Compound	Space group	System	Functional	Remark	Result	measured
hexagonal diamond Si	P63/mmc	Ti substituting for Si, 1 in 36	M06-SX	-	theoretical widest gap near the Fermi level 0.970 eV; theoretical gap between filled and empty levels 0.970 eV	undoped Si (4-layer polytype, P63/mmc): band gap 1.2 eV (optical transmission)
Cs2MnCl4	C2/m, no. 12	neutral Mn self-interstitial, supercell size: 28 atoms	HSEsol	doubtful	theoretical widest gap near the Fermi level 1.434 eV	-
ZnFePO5	P-1, no. 2	-	MS-B86bl	-	theoretical widest gap near the Fermi level 0.844 eV; theoretical gap between filled and empty levels 0.844 eV	-
PtS2	-	sheet	PBEsol	-	theoretical widest gap near the Fermi level 1.752 eV; theoretical gap between filled and empty levels 1.752 eV	-
NaCl-type CdS	-	vanadium-for-Cd substitution, 12.5% V doping	HSE06+SOC	doubtful	theoretical widest gap near the Fermi level 0.787 eV	undoped CdS (wurtzite, zincblende): band gap 2.42 eV (300 K, direct)
Mg3Cd2HgTe6	P3m1, no. 156	neutral Cd-on-Hg antisite defect, supercell size: 48 atoms	RS-DDH	-	theoretical widest gap near the Fermi level 1.620 eV; theoretical gap between filled and empty levels 1.620 eV	-
spinel Ge3N4	-	Ta-for-Ge substitution (4-fold site), 1 in every 12 substituted	r2SCAN+D3(BJ)-ATM	-	theoretical widest gap near the Fermi level 2.355 eV; theoretical gap between filled and empty levels 0.000 eV	-
RbSrSb	P4/nmm, no. 129	Bi-for-Sb substitution, 1 in every 8 substituted	HSE06	-	theoretical widest gap near the Fermi level 1.720 eV; theoretical gap between filled and empty levels 1.720 eV	-
lithium niobite (LiNbO2)	-	Sb-for-Li substitution, 1 in every 8 substituted	r²SCAN	-	theoretical widest gap near the Fermi level 0.719 eV; theoretical gap between filled and empty levels 0.719 eV	-
BeCu2Br4	I-42m	Se substituting for Br, 1 in 20	r2SCAN+rVV10	-	theoretical widest gap near the Fermi level 2.161 eV; theoretical gap between filled and empty levels 0.056 eV	-
Ag4Cd2Sn2Te7Se	Cm	middle pair	HSE06	-	theoretical widest gap near the Fermi level 0.576 eV; theoretical gap between filled and empty levels 0.576 eV; interaction energy of the pair (negative for attraction) -0.003 eV	-
Cs2VF4	I4/mmm, no. 139	-	PBEsol	not the ground state	theoretical widest gap near the Fermi level 0.569 eV; theoretical gap between filled and empty levels 0.569 eV	-
Na3POS3	Cmc2_1, no. 36	neutral H in an interstitial position, supercell size: 32 atoms	HSE06	-	theoretical widest gap near the Fermi level 1.786 eV; theoretical gap between filled and empty levels 1.420 eV; net spin moment of the cell 1 μB; largest spin moment on one atom 0.126 μB	-
scheelite-type SrMoO4	I41/a	Ti substituting for Sr, 1 in 8	HSE06	-	theoretical widest gap near the Fermi level 3.367 eV; theoretical gap between filled and empty levels 1.634 eV; net spin moment of the cell 2 μB; largest spin moment on one atom 1.511 μB	-
ZnTe	P6_422, no. 181	Si-for-Zn substitution, 8.33% Si doping	HSE06	-	theoretical widest gap near the Fermi level 1.008 eV; theoretical gap between filled and empty levels 1.008 eV	undoped ZnTe (zincblende, F-43m): band gap 2.3 eV
PbB2Se4	I422, no. 97	Bi-for-Se substitution, 1 in every 16 substituted	PBEsol	doubtful: the moment doesn't fit the electron count, so bands are partly filled on this k-mesh	theoretical widest gap near the Fermi level 0.877 eV; theoretical gap between filled and empty levels 0.000 eV	-